Computed values

Crystal & Space group & System & Method & Remark & Result & measured \\
\hline
Pm4NiO7 & C2/m & - & r²SCAN & 4f moments left out & magnetic moment 0.00 Bohr magnetons per atom & - \\
Zr6Pd2Ag & I4/mmm & (107)-oriented surface & r²SCAN & - & specific surface energy 1.74 J m-2 & - \\
Ba4Y2Cu5FeO14 & Cmmm & - & r²SCAN & - & bulk elastic modulus 123 GPa & - \\
Mg6GeO8 & Cmmm & ion: Cu, by: interstitial, directions: 1 & HSE06 (on a learned potential's structures, which DFT didn't relax again where its forces were small, with any size correction from that potential's own relaxations, and in HSE06's lattice) & here with no correction for the supercell's size & HSE06 migration barrier of interstitial Cu along the lowest-energy path 4.80 eV & - \\
KCa2Au4 & I4/mmm & (001)-oriented surface & r²SCAN & - & WF 1.53 eV & - \\
inverse spinel magnesium ferrite & P4_122 & - & r²SCAN & - & average volume per atom 10.4 Å³/atom & volume = 9.98 Å³/atom (diffraction) \\
Ni7CuGe2Si2 & Pm & - & r²SCAN & - & average volume per atom 11.2 Å³/atom & - \\
Ti11Mo5N15 & P3m1 & - & r²SCAN & - & formation energy per atom -1.45 eV per atom & - \\
AlPaBr4Cl4 & I-4 & - & r²SCAN & - & average volume per atom 32.5 Å³/atom & - \\
orthorhombic calcium metagermanate perovskite & - & - & the study of doping limits (r2SCAN, against HSE06's band edges) & - & E_pin(p-type) − E_VBM 1.07 eV; n-type pinning energy below the CBM -0.23 eV & - \\
RbSrAu3 & Cmcm & (010)-oriented surface & r²SCAN & - & specific surface energy 0.09 J m-2 & - \\
TlO(OH) & R3m & scheme: MBD-FI, parts: layers & HSE06+MBD-FI (on r2SCAN+rVV10's structures) & - & E_exf (HSE06+MBD-FI) 56.5 meV/Å^2 & - \\
Ag15AlSn7TcSe8S16 & P1 & - & r2SCAN+rVV10 & - & average volume per atom 24.6 Å³/atom & - \\
Mg9In2O12 & C2/m & - & r²SCAN & - & formation energy per atom -2.69 eV per atom & - \\
Cu3Ga & P6_3/mmc & (0001)-oriented surface & r2SCAN+rVV10 & - & WF 4.95 eV & - \\
Ti6Fe7Al16 & Fm-3m & interstitial H & r²SCAN & - & binding energy E_b of one inserted H atom 0.74 eV; relaxation volume Ω_rel of an interstitial hydrogen atom -0.3 Å^3; net spin moment change of the simulation cell after inserting one hydrogen atom -0.61 μ_B & - \\
AlTe (aluminum monotelluride) & P6_3/mmc & (0001)-oriented surface, against: TiO2 & HSE06, as a correction to r2SCAN+rVV10 & - & HSE06-calculated ionization energy (IE) 4.84 eV; E_vac − E_C (HSE06) 3.72 eV & - \\
Co2Be3Si & P4mm & - & r²SCAN & - & theoretical bandgap energy 0.00 eV & - \\
ZnSiN2 (zinc silicon nitride) & Pca2_1 & - & TASK & - & theoretical bandgap energy 4.47 eV & - \\
MgHfF6 & Fm-3m & - & HSE06 & - & theoretical bandgap energy 9.73 eV & - \\
PbBi2(TeO6)(SeO4)2 & P-31c & - & r2SCAN+rVV10 & - & density 6.05 g/cc; signed distance to the hull of all other phases (positive above) 108 meV per atom; cohesive energy E_c 3.76 eV per atom & - \\
Cs2SrF4 & I4/mmm & - & r²SCAN & - & density 4.26 g/cc; signed distance to the hull of all other phases (positive above) 19 meV per atom; cohesive energy E_c 4.38 eV per atom & - \\
NaNbO3 (sodium niobate) & P-1 & - & r²SCAN & - & magnetic moment 0.00 Bohr magnetons per atom & - \\
ScTiO3 & Pnma & (010) surface & r²SCAN & - & specific surface energy 1.45 J m-2 & - \\